{"compound": "YSc2In2N5", "space_group": "I4/mmm", "system": "(110) surface, 7.0 Å film", "method": "r2SCAN", "surface energy [J/m²]": 1.0}
{"compound": "LaYCo2 (010) surface", "space_group": "Amm2, No. 38", "system": "film thickness 6.0 Å", "method": "HSE06", "density of states within about 0.2 eV of the Fermi level [states/eV per atom]": 0.552}
{"compound": "Cu4In3AlSe8", "space_group": "P1", "system": "Pb substituting for In (site 1 of 3), 1 in 6", "method": "r2SCAN+SOC", "calculated widest gap near the Fermi level [eV]": 0.541, "calculated gap between filled and empty levels [eV]": 0.000, "experiment": "CuIn0.75Al0.25Se2 (alloy, I-42d): band gap 1.2 eV (film, optical transmission)"}
{"compound": "NbPd9Ag2", "space_group": "P4/mmm, No. 123", "system": "Pt replacing Pd (site 1 of 4), site fraction 1/18", "method": "PET-MAD-S 1.6 (machine-learned potential)", "substitution energy [eV]": -0.4}
{"compound": "CaAu2GaAl (100) surface", "space_group": "P4/nmm, No. 129", "system": "film thickness 8.6 Å", "method": "optPBE-vdW", "work function [eV]": 4.2}
{"compound": "Ir2PdSi2", "space_group": "P4/mbm, No. 127", "method": "mBEEF", "remark": "doubtful: it includes the strain energy of another functional's geometry", "energy of formation [eV per atom]": -0.5}
{"compound": "Sr3Ni4Sb4", "space_group": "I-42m, No. 121", "system": "neutral Sb antisite on the Ni site, relative to the pure elements, supercell of 33 atoms", "method": "r2SCAN", "defect formation energy [eV]": 1.0}
{"compound": "Hf4CN (010) surface", "space_group": "Cmmm, No. 65", "system": "film thickness 3.8 Å", "method": "PBEsol", "work function [eV]": 3.8}